DFT results

MgHg₂CoO₄ (Cm, no. 8) / SevenNet-l3i5 (machine-learned potential) / highest zone-centre vibration of the computed cell 544.1 cm⁻¹
HfZrO4 (I41md) / PBEsol / volume 10.9 Å³ per atom
3C-AlN, ε_[111] = +0.75%, uniaxial / PBE / volume 10.7 Å³ per atom [experiment: unstrained AlN (P63mc): volume = 10.43 Å³/atom (diffraction)]
Li₂PNbS₆ (R3, no. 146) / optB88-vdW / mean electron effective mass 1.30 electron masses